DFT results

Formula & Space group & System & Theory & Remark & Result & measured \\
\hline
SiTe₄O₄F₂₀ & I4̄, #82 & - & DD-r2SCANH with spin-orbit coupling & - & calculated bandgap 10.07 eV & - \\
HgAuTaTi₂C₂ & P2/m, #10 & - & PBEsol & - & net magnetic moment μ 0.00 Bohr magnetons per atom & - \\
CdF₂·2H₂O & I4̄m2, #119 & - & r2SCAN+rVV10 & - & net magnetic moment μ 0.00 Bohr magnetons per atom & - \\
Al₂CuPN₄ & I4̄2m, #121 & - & r2SCAN & - & K0 219 GPa & - \\
Ge₂SiO₆ & P4₂/mnm, #136 & - & HSE06 & - & average volume per atom 8.7 Å³ per atom & - \\
HfZn₂K₂SeS₄ & C2/c, #15 & - & HSE06 & - & calculated direct gap Eg^dir 1.40 eV; calculated fundamental gap including spin–orbit effects 1.37 eV & - \\
Pb26BeS27 & R3m & - & r2SCAN & - & net magnetic moment μ 0.00 Bohr magnetons per atom & - \\
Sc₆Cs₂S₉ & P3̄1m, #162 & face: (2 -1 4) & a learned potential, on slabs that it relaxed and DFT didn't & - & weighted surface energy ⟨γ⟩ from the Wulff construction (slabs optimised with an ML potential, not with DFT) 0.42 J/m²; relative area of the predominant {hkl} family on the equilibrium crystal shape (ECS), from MLIP-optimized slabs without DFT reoptimization 47 %; Wulff shape flatness (MLIP-relaxed slabs, no DFT relaxation) 2.62; Wulff shape elongation (MLIP-relaxed slabs, no DFT relaxation) 1; sphericity of the equilibrium crystal shape from slabs relaxed with a machine-learning potential rather than DFT 0.76; percentage of total facet area on the {2−14} form of the equilibrium habit, from slabs relaxed by a machine-learned force field (MLFF) without DFT relaxation 15 % & - \\
CuRb₂Cl₃ & Pnma, #62 & - & HSE06 & - & calculated bandgap 3.83 eV & - \\
Co3Au2Al4 & I4/mmm & - & r2SCAN & - & crystal density 9.55 g/cm³; energy above the lowest-energy combination of other phases 26 meV atom⁻¹; atomisation energy per atom 4.37 eV atom⁻¹; density of states at the Fermi level 0.26 per eV per atom & - \\
Ga₂Ru₂Ti & I4/mmm, #139 & - & r2SCAN & - & crystal density 9.18 g/cm³; energy above the lowest-energy combination of other phases 5 meV atom⁻¹; atomisation energy per atom 5.20 eV atom⁻¹; density of states at the Fermi level 0.02 per eV per atom & - \\
ScOF & P4₂/m, #84 & - & r2SCAN+rVV10 & - & average volume per atom 12.3 Å³ per atom & ScOF (P21/c): volume = 11.46 Å³/atom (diffraction) \\
Ni2GaAlSi & P3m1 & - & r2SCAN & - & K0 163 GPa & - \\
Y₂GeWO₈ & I4̄m2, #119 & - & r2SCAN & - & K0 140 GPa & - \\
(001) In₂₄Ra₂₇RbOSe₁₉ surface & Cm, #8 & - & PET-MAD & - & E_ads(H₂, molecular) (MLIP energies and geometries) -0.10 eV & - \\
Be₂Ti & P6/mmm, #191 & - & r2SCAN & - & net magnetic moment μ 0.00 Bohr magnetons per atom & - \\
Re₃Rb₂N₆H & P6₃/mcm, #193 & - & r2SCAN+rVV10 & - & crystal density 8.86 g/cm³; atomisation energy per atom 4.81 eV atom⁻¹; density of states at the Fermi level 0.057 per eV per atom & - \\
Zr₆YLa₇N₁₄ & R3̄, #148 & - & r2SCAN & - & average volume per atom 14.9 Å³ per atom & - \\
(110) BaCs₂SiO₄ surface & P2₁/c, #14 & - & r2SCAN & perhaps lowered by a distortion & surface energy per unit area 0.37 J/m² & - \\
Pt3Rh6Se16 & P2/m & - & r2SCAN+rVV10 & - & rigidity modulus 17 GPa; E 47 GPa & - \\
TiC₂O₆ & P3̄, #147 & - & r2SCAN & - & crystal density 2.82 g/cm³; atomisation energy per atom 6.05 eV atom⁻¹ & - \\
(401̄) AlV₂O₆F·2H₂O surface & C2/m, #12 & - & r2SCAN+rVV10 & - & surface energy per unit area 0.62 J/m² & - \\
KTaO3 & Pm-3m & - & r2SCAN & - & crystal density 7.01 g/cm³; energy above the lowest-energy combination of other phases -86 meV atom⁻¹; atomisation energy per atom 6.39 eV atom⁻¹ & density = 7.022 g/cm³ (cubic perovskite, calculated from crystal structure) \\
NbNa₂SbO₆ & R3̄, #148 & - & r2SCAN & - & crystal density 4.60 g/cm³; energy above the lowest-energy combination of other phases 1 meV atom⁻¹; atomisation energy per atom 5.08 eV atom⁻¹ & - \\
SnGa₄In₂ZnN₈ & P4̄, #81 & neutral nitrogen vacancy, in the nitrogen-rich limit & r2SCAN & - & ΔEf 1.08 eV & - \\
Fe₂MgO₃ & C2/c, #15 & - & r2SCAN+U & - & net magnetic moment μ 0.00 Bohr magnetons per atom & - \\
Bi₄PtRh₃SrK & Pm, #6 & - & r2SCAN+rVV10 & - & net magnetic moment μ 0.00 Bohr magnetons per atom & - \\
CoTiSi & Pnma, #62 & - & r2SCAN & - & crystal density 5.80 g/cm³; energy above the lowest-energy combination of other phases -39 meV atom⁻¹; atomisation energy per atom 5.46 eV atom⁻¹; density of states at the Fermi level 0.45 per eV per atom & - \\
Cs3Pd3In4Ga & P-6m2 & - & r2SCAN+rVV10 & - & rigidity modulus 6 GPa; E 16 GPa & - \\
Zr5Al6C9 & R-3m & - & r2SCAN, for its lowest face & - & specific surface energy 1.73 J/m²; workfunction ϕ 3.53 eV & - \\
Cu₃NbPo₄ & P4̄3m, #215 & - & r2SCAN & - & K0 32 GPa & - \\
(010) MgCs₇Te₅F₂₃ surface & P1̄, #2 & - & band alignment in G0W0 (on r2SCAN's bands) & from the mean of two faces 1.5 eV apart & ionisation energy of the most stable surface (G₀W₀) 5.82 eV; EA (G0W0) 1.03 eV & - \\